Computed values

r2SCAN+U gives NaCo2O4 [P21/m] a maximum on-site magnetic moment of 1.05 μB, a saturation magnetisation μ_0M_s of 0.00 T and an energy of the lowest non-ferromagnetic order relative to the ferromagnetic state of -18 meV per magnetic atom. Experiment gives Na0.5CoO2 (alloy, Pmmn) an ordered moment of 0.34 μB (for Co, Co1 site (larger moment), low temperature, neutron diffraction).
PBE predicts that In<sub>3</sub>YCl<sub>6</sub> [R3] has a calculated density of 3.05 g/cm3, an energy above the convex hull of competing phases of -2 meV atom⁻¹ and a cohesive energy E<sub>c</sub> of 3.44 eV/atom.
PBE gives Si7Sb [I-42m] a shear modulus G of 27 GPa and an E of 73 GPa.
r2SCAN+rVV10 gives MoScCuCl<sub>7</sub> [P-1] a theoretical band gap of 1.69 eV.
r2SCAN+U gives Cr<sub>2</sub>CuLiO<sub>4</sub> [P-3m1] an E<sub>AFM</sub> − E<sub>FM</sub> at the same geometry of -34.4 meV per magnetic atom, a change in E<sub>AFM</sub> − E<sub>FM</sub> per 1% volume expansion of 3.88 meV per magnetic atom, a relative volume excess of the ferromagnetic state over the antiparallel spin state of 1.01 %, a FM/AFM ratio of local magnetic moment magnitudes of 1.01, a percentage loss of antiferromagnetic stabilisation energy (vs FM) under 1% tensile volumetric strain of 11.3 % and an energy difference E<sub>FM</sub> − E<sub>AFM</sub> at the same geometry of 34 meV per magnetic atom.
r2SCAN predicts that NiSrGe<sub>3</sub> [I4mm] has an E<sub>form</sub> of -0.46 eV/atom.
r2SCAN predicts that hafnium(III) nitride (HfN) [P6<sub>3</sub>/mmc] has a cell volume per atom of 11.8 Å3/atom. In experiments on HfN (Fm-3m), the volume is 11.53 Å³/atom (diffraction).
r2SCAN predicts that FeNiSr<sub>2</sub>N<sub>2</sub> [P4<sub>2</sub>/mnm] has a cell volume per atom of 17.2 Å3/atom.
r2SCAN predicts that NiTcO3 [R-3] has a cell volume per atom of 10.3 Å3/atom.
PBE gives TaBaTlSe<sub>4</sub> [P2<sub>1</sub>/m] a theoretical smallest direct gap of 2.07 eV.
r2SCAN gives VMg<sub>2</sub>O<sub>3</sub> [C2/m] (remark: the magnetic order is undecided) a maximum on-site magnetic moment of 2.11 μB and an energy of the lowest non-ferromagnetic order relative to the ferromagnetic state of -296 meV per magnetic atom.
r2SCAN gives Li3ScBr4Cl2 [C2] a calculated density of 3.17 g/cm3, an energy above the convex hull of competing phases of 9 meV atom⁻¹ and a cohesive energy E<sub>c</sub> of 3.62 eV/atom.
r2SCAN+rVV10 gives the (311) surface of HfTc2Sb [Fm-3m] a surface energy σ of 2.23 J m-2.
r2SCAN+U predicts that LiNi3Si2O8 [R-3m] has a maximum on-site magnetic moment of 1.58 μB, a saturation magnetisation μ_0M_s of 0.46 T, an absolute DOS spin polarization at E<sub>F</sub> of 100 % and an energy of the lowest non-ferromagnetic order relative to the ferromagnetic state of 9 meV per magnetic atom.
r2SCAN+rVV10 predicts that ordered Zr<sub>0.5</sub>Ti<sub>0.5</sub>O<sub>2</sub> [P2/c] has a calculated density of 5.34 g/cm3, an energy above the convex hull of competing phases of -4 meV atom⁻¹ and a cohesive energy E<sub>c</sub> of 7.31 eV/atom. As measured, Zr0.5Ti0.5O2 (orthorhombic, Pbcn) has a density of 5.15 g/cm³ (theoretical density from unit cell).
PBE gives Ag2HgF12 [R-3] a calculated density of 4.17 g/cm3, an energy above the convex hull of competing phases of 11 meV atom⁻¹ and a cohesive energy E<sub>c</sub> of 2.12 eV/atom.
r2SCAN predicts that TcCoO<sub>4</sub> [I4<sub>1</sub>md] has a calculated density of 6.28 g/cm3, a cohesive energy E<sub>c</sub> of 5.17 eV/atom and a density of states at the Fermi level of 0.202 per eV per atom.
r2SCAN gives CoLa<sub>3</sub>O [P-3m1] an E<sub>form</sub> of -1.14 eV/atom.
r2SCAN gives CuGd<sub>2</sub>KS<sub>4</sub> [Cmcm] a calculated density of 4.86 g/cm3, an energy above the convex hull of competing phases of -28 meV atom⁻¹ and a cohesive energy E<sub>c</sub> of 4.97 eV/atom.
r2SCAN predicts that Sn<sub>6</sub>Mn<sub>6</sub>Tm [P6/mmm] has a calculated density of 8.09 g/cm3, an energy above the convex hull of competing phases of 0 meV atom⁻¹ and a density of states at the Fermi level of 0.51 per eV per atom.
r2SCAN predicts that Rh<sub>4</sub>BaAs<sub>12</sub> [Im-3] has a net magnetization of 0.00 μB per atom.
r2SCAN+U gives VNiLiF<sub>7</sub> [C2] (element: Li) an average Li binding energy of 5.23 eV/atom, a mean deinsertion voltage from the starting composition to the Li-free host of 5.23 V, a volume expansion on Li insertion, relative to the empty host of -1.5 %, an E<sub>hull</sub> of the fully Li-depleted phase (that phase excluded from the hull) of 43 meV atom⁻¹ and a voltage averaged over the extraction of all lithium of 5.23 V.
r2SCAN predicts that GdZnPO [R-3m] has a net magnetization of 0.00 μB per atom.
r2SCAN predicts that Ca(BH4)2 [I4/m] has a calculated density of 1.12 g/cm3 and a cohesive energy E<sub>c</sub> of 3.34 eV/atom. When Ca(BH4)2 (phase not stated) is measured, the density is 1.069 g/cm³.
HSE06 predicts that AgLuSe<sub>2</sub> [P2<sub>1</sub>2<sub>1</sub>2<sub>1</sub>] has a theoretical band gap of 2.01 eV.
r2SCAN+U+rVV10 gives TcVBr<sub>6</sub> [P-31m] a net magnetization of 0.00 μB per atom.
r2SCAN predicts that CuTlLi<sub>2</sub>F<sub>6</sub> [R-3] has a cell volume per atom of 14.0 Å3/atom.
r2SCAN+rVV10 gives MoCrO<sub>3</sub> [R-3] an E<sub>form</sub> of -2.18 eV/atom.
PBE predicts that CoCrAsO6 [P42nm] has an E<sub>form</sub> of -1.33 eV/atom.
r2SCANh predicts that KNd2CuS4 [Cmcm] (remark: 4f moments left out) has a net magnetization of 0.00 μB per atom.
r2SCAN gives AlBiTeO<sub>6</sub> [P312] a net magnetization of 0.00 μB per atom.
r2SCAN predicts that Pt<sub>4</sub>NdLi<sub>4</sub> [I4/m] has a cell volume per atom of 15.6 Å3/atom.